With DFT-HSE06, we obtain for MgO2 (magnesium dioxide) (space group Pa-3) a calculated band gap of 6.29 eV. Measurements on MgO2 (Pa-3) find an optical gap of 4.41 eV (nanostructure, UV-Vis absorption).
With DFT-HSE06, we obtain for Mn3MoS8 (space group R-3m) a calculated band gap of 0.00 eV.
With DFT-HSE06, we obtain for AlCNiRh2 (space group P4/mmm) a calculated band gap of 0.00 eV.
With DFT-r2SCAN, we obtain for TiIrRhAl6 (space group P4mm) a calculated band gap of 0.00 eV.
Calculations on ordered TlAgSe0.5Te0.5 (space group P-6m2) with DFT-HSE06 yield a calculated band gap of 0.32 eV.
Calculations on Pb2Mg2STe2Se (space group Amm2) with DFT-HSE06 yield a calculated band gap of 0.33 eV.
Calculations on Ge3As4 (space group P63/m) with DFT-PBEsol yield a calculated band gap of 0.00 eV.
With evGW0@r2SCAN, we obtain for ordered HgCl1.5I0.5 (space group Pmm2) a calculated band gap of 2.64 eV.
Calculations on Ba2InO3F (space group P4/nmm) (+2% biaxial strain in the (001) plane) with GW (G₀W₀@HSE06) yield a calculated band gap of 4.13 eV. Experiment gives unstrained Ba2InO3F (P4/nmm) a band gap of 4.28 eV (powder, diffuse reflectance).
Calculations on GePV (space group I4mm) with DFT (LDA) yield a calculated band gap of 0.00 eV.
Calculations on Mo3Ir2Cu3 (space group Amm2) with r2SCAN-L yield a calculated band gap of 0.00 eV.
With DFT-HSE06, we obtain for BaIn3Mg (space group I-4m2) (+1% (001) biaxial strain, out-of-plane dimension fixed) a calculated band gap of 0.00 eV.
Calculations on Ru3Si (space group P4/mmm) with DFT-HSE06 yield a calculated band gap of 0.00 eV.
Calculations on AlGaSe3 (space group Cc) with r2SCANh+SOC yield a calculated band gap of 2.43 eV.
With GW (G₀W₀@HSE06), we obtain for beta-gallium monosulfide a calculated band gap of 2.96 eV. As measured, GaS (P63/mmc) has a band gap of 2.62 eV (beta, hexagonal layered, single crystal, 10 K, optical transmission).
With DFT-HSE06, we obtain for AsHg3In3P2Se3 (space group Cm) a calculated band gap of 0.50 eV.
With PBEsol+DMFT, we obtain for Fe6InPb5 (space group Imm2) a calculated band gap of 0.00 eV.
With GLLB-SC, we obtain for ordered SrSe0.5S0.5 (space group P4/mmm) a calculated band gap of 4.68 eV.
With OFR2, we obtain for N3Ta2V (space group P-62c) a calculated band gap of 0.00 eV.
With GW (G₀W₀@r2SCAN), we obtain for MgTe (magnesium telluride) (space group P4_2/mnm) (at a pressure of 4 GPa) a calculated band gap of 1.56 eV. Measurements on MgTe (phase not stated) at ambient pressure find a band gap of 3.49 eV.
With DFT-HSE06, we obtain for ordered CuAl0.5Ga0.5SeTe (space group C2) a calculated band gap of 1.54 eV.
With DFT-PBEsol, we obtain for BC4Ga3K4 (space group Imm2) a calculated band gap of 0.00 eV.
With rev-vdW-DF2, we obtain for MgAg6Al (space group P4/mmm) a calculated band gap of 0.00 eV.
Calculations on MoNb3S8 (space group R3m) (ε_biax = -1.5% in the (0001) plane) with HSE06+D3(BJ) yield a calculated band gap of 0.00 eV.
Calculations on In2N7Sc3Y2 (space group R3m) (ε_biax = -3% in the (0001) plane) with DD-PBE0 yield a calculated band gap of 1.17 eV.
Calculations on C2Nb4SSn (space group P-6m2) with MS2 yield a calculated band gap of 0.00 eV.
With DFT (LDA), we obtain for BaS3 (barium trisulfide) (space group C2/m) a calculated band gap of 0.00 eV. When BaS3 (P-421m) is measured, the band gap is 2.51 eV (nanostructure, diffuse reflectance).
With evGW0@r2SCAN, we obtain for BaAg2GeSSe3 (space group P1) (+2% uniaxial strain along [100]) a calculated band gap of 1.41 eV.
With MGGAC, we obtain for ordered Mg0.5Zn0.5Se (space group R3m) a calculated band gap of 3.06 eV.
With PBEsol0, we obtain for BaBiKO6W (space group F-43m) a calculated band gap of 3.69 eV.
With r2SCAN0, we obtain for AgRbSe (space group P6_3/mmc) a calculated band gap of 1.96 eV.
Calculations on β-AuTi3 (space group Pm-3n) with PBEsol+SOC yield a calculated band gap of 0.00 eV. Experimentally, it has a band gap of 0 eV (A15, a metal, no gap).